First-principles data

TaWSSe3 in P3m1, neutral O interstitial, 24-atom cell, from the pure elements by r2SCAN meta-GGA (remark: doubtful: it includes the strain energy of another functional's geometry) → defect formation energy -1.19 eV
InGaAsSb in Pmm2 by DFT (PBE) → cell volume per atom 29.8 Å^3/atom
AsPtSr in No. 194, (11-20) slab, 6.5 Å film by PET-OMAD-S (machine-learned potential) → surface energy 0.97 J/m²
CdCl4Mn in No. 12, nanosheet, 2 layers by rev-vdW-DF2 → average nearest-neighbor distance 2.559 Å, geometric thickness (center to center of the outermost atoms) 8.740 Å, mean layer spacing 5.857 Å
ordered Zr0.5Ti0.5Si2 in No. 38, (010) slab, 3.6 Å film by DFT (PBEsol) → vacuum work function 4.40 eV
Fe2Ni in No. 164 by DFT (PBE) → cell volume per atom 11.6 Å^3/atom
nickeline (nickel arsenide) in No. 194, (10-10) slab, 12.7 Å film by DFT (PBE) → DOS near EF (about ±0.2 eV) 0.634 states/eV per atom
ordered Sn0.5Ge0.5Se in No. 26, nanosheet, 3 layers by DFT-LDA (remark: doubtful) → electron affinity 3.65 eV
zinc-blende Si0.5Sn0.5, (110) slab, 8.5 Å film, hydrogen-capped by DFT (PBEsol) → surface energy referenced to the bulk and molecular H2 0.314 J/m²
tetragonal TlSe in I4/mcm, (101) surface, 8.1 Å film by PBE0@PBE → ionisation energy 5.83 eV
Lu3ScAu4Sn4 in P-43m by r2SCAN+rVV10 → polycrystalline transverse sound velocity 2.156 km s⁻¹, elastic-constant Debye temperature TD 250.6 K
AgAlRuTi in No. 216, (110) slab, 8.9 Å film by DFT (PBE) → DOS near EF (about ±0.2 eV) 0.841 states/eV per atom
GeN2OSi in No. 9 by DFT (PBE) → E_form -1.05 eV atom⁻¹
wurtzite InN in P63mc, (10-10) surface, 9.3 Å film by DFT (PBEsol) (remark: doubtful: it includes the strain energy of another functional's geometry) → surface energy 1.36 J/m²
HgPSe3 in No. 15, nanosheet, 1 layer by PBE+D3(BJ) → E_form -0.03 eV atom⁻¹
MgAgAs-type AuLuSn, (110) slab, 7.1 Å film by vdW-DF-C09 → vacuum work function 4.04 eV
Al7Te10 in No. 155, neutral vacant tellurium site (Va(Te)) (site 1 of 5), 34-atom cell by DFT (PBEsol) → mean outward NN displacement Δr around the defect -0.354 Å, maximum host-atom displacement 0.571 Å
SrAgAs in P63/mmc, Cd substituting for Ag, 1 in 8 by r2SCAN meta-GGA → ΔE_sub 0.86 eV
molybdenum in No. 229 by r2SCAN meta-GGA → DOS near EF (about ±0.4 eV) 0.606 states/eV per atom, G_VRH 118.2 GPa, Young's modulus E in the Hill approximation 309.7 GPa, elastic stiffness constant C11 487.4 GPa, elastic stiffness constant C12 165.0 GPa, elastic stiffness constant C44 95.82 GPa [expt.: shear modulus = 116 GPa (bcc), Young's modulus = 324 GPa (bcc, 298 K), C11 = 450 GPa (bcc), C12 = 176 GPa (single crystal, 293 K, ultrasonic), C44 = 109 GPa (bcc, single crystal, 300 K)]
bcc chromium metal by MEAM (force field) → cell volume per atom 12.0 Å^3/atom [expt.: volume = 11.99 Å³/atom (diffraction)]
In2SeS in Cm, sheet, 2 layers by PBE+D3(BJ) (remark: doubtful) → electron affinity 4.58 eV
monoclinic sodium hydroxide in No. 11, neutral hydrogen self-interstitial (H(i)), 24-atom cell by HSE06@PBE → calculated energy of the lowest unoccupied state relative to the highest occupied state 2.504 eV, total spin moment ms of the cell 1 Bohr magnetons, largest on-site spin moment 0.197 Bohr magnetons
Ge2O8SiSn in No. 35, bismuth at the germanium position (Bi(Ge)) (site 1 of 2), 1 in 4 by DFT (PBE) → lattice parameter along the a axis 6.469 Å, b-axis length 6.598 Å, unit-cell edge length c 6.049 Å, average bond length at the dopant site (6 nearest neighbors) 2.173 Å, lattice volume change on a per-atom basis 7.778 %
hafnia in No. 137, (100) slab, 7.1 Å film by DFT-LDA → calculated VBM–CBM gap 3.62 eV [expt.: HfO2 (phase not stated): band gap = 6.0 eV (gate oxide)]